DFT results

formula  symmetry  system  lab value  method  remark  computed band gap [eV]
N5 Sc4 Y1  I4/mmm  +0.5% uniaxial strain along [001]  -  DFT-LDA  -  0.00
Al1 In1 O3  Imma  +2% biaxial strain in the (010) plane  -  HSE06@PBE  -  2.97
rubidium hexafluorostannate(IV) (Rb₂SnF₆)  P-3  -  -  GLLB-SC  -  9.60
W3MoS8  P-6m2  +3% biaxial strain in the (0001) plane  Mo0.25W0.75S2 (alloy, P63/mmc): optical gap = 1.9 eV (1 layer, reflectance contrast at room temperature)  HSE06@PBE  -  0.95
BST 50/50 (BaSrTi₂O₆)  Fm-3m  -  BaSrTi2O6 (alloy, Pm-3m): band gap = 3.46 eV (film, optical absorption edge)  GGA-PBE  -  1.75
Fe1 Ni7  Fm-3m  -  -  GGA-PBEsol  -  0.00
Al8 Co4 Sc1  I4/mmm  +1.6% biaxial strain in the (110) plane, other dimensions held  -  DFT-LDA  -  0.00
2H-copper(I) gallium oxide  -  -0.8% biaxial strain in the (0001) plane  unstrained CuGaO2 (phase not stated): optical gap = 3.6 eV (direct absorption edge, at F and L points)  GW (G₀W₀@PBEsol)  -  1.87
Mo1 Te4 W1  P-6m2  -3% biaxial strain in the (0001) plane  -  DFT-LDA  -  0.58
Al3 B2 Ga1 N6  P1  on the lattice of Al3InB2N6  -  MS2  -  4.28
IrCuAl2  P4/mmm  -1% biaxial strain in the (100) plane  -  GGA-PBEsol  -  0.00
Mo3 S8 W1  Imm2  -  -  HSEsol  -  1.33
Al3 Cd5  Amm2  -1% biaxial strain in the (001) plane  -  optB86b-vdW  -  0.00
Mn2SeTe  P-6m2  -  Mn2SeTe (alloy, P63mc): band gap = 2.7 eV (film, UV-visible optical transmission)  DFT-LDA  -  0.00
Hg2 Mg1 S4 Zn1  P3m1  -  -  GLLB-SC  -  1.09
3R-WSe2  R3m  -  WSe2 (2H, P63/mmc): band gap = 1.3 eV (time-resolved ARPES)  HSEsol  -  1.46
SnBi2Te4  I-4m2  +0.5% uniaxial strain along [001]  -  HSEsol  -  0.00
O9 Pb3 Ti2 Zr1  Pmm2  +3% biaxial strain in the (100) plane  -  DFT-LDA  -  1.91
MnRuCo2Sn2  P-3m1  on the lattice of MnRuCo2Ge2  -  GGA-PBEsol  -  0.00
In1 O3 Sc1  R-3c  -  -  HSE  -  3.53
Si5 Sn1  Imm2  -  -  GW (G₀W₀@PBE)  -  0.80
ZrTiSe4  -  sheet  -  HSE03  doubtful: the step to a band edge, which was taken from another method's bands, may not hold here  0.18
cubic perovskite CaSnO3  Pm-3m  at 4 GPa  CaSnO3 (perovskite, Pnma) at ambient pressure: optical gap = 4.44 eV  GGA-PBE  -  1.82
vacancy-ordered double perovskite dipotassium hexabromoplatinate  -  +3% biaxial strain in the (001) plane, other dimensions held  -  GGA-PBEsol  -  0.82
GaScO3  R-3  on the lattice of GaAlO3  -  GGA-PBEsol  -  4.84
Al2 Ga1 P3  I-4m2  -  -  HSE06@PBE  -  2.27
Hg2 S1 Te1  R-3m  on the lattice of Pb2STe  -  TPSS  -  0.00
Al6P3As2Sb  P3m1  -  -  GGA-PBE  -  0.41
wurtzite SiGe  P63mc  +2.4% biaxial strain in the (0001) plane  Si0.5Ge0.5 (alloy, amorphous): optical gap = 1.45 eV (film, hydrogenated a-Si,Ge:H, about 50 at.% Ge, glow discharge, Tauc plot)  HSE  -  0.66
α-SnSe  Pnma  +3.6% shear strain between [001] and [100]  unstrained SnSe (orthorhombic GeS type, Pnma): band gap = 0.9 eV  HSE06@PBE  doubtful: the step to a band edge, which was taken from another method's bands, may not hold here  1.19
Bi1 Ge2 S5 Sb1  Cm  -  -  HSE03  doubtful  0.38
Ba1 Cs1 I3  Pm-3m  on the lattice of CsPbI3  -  HSE06@PBE  -  4.55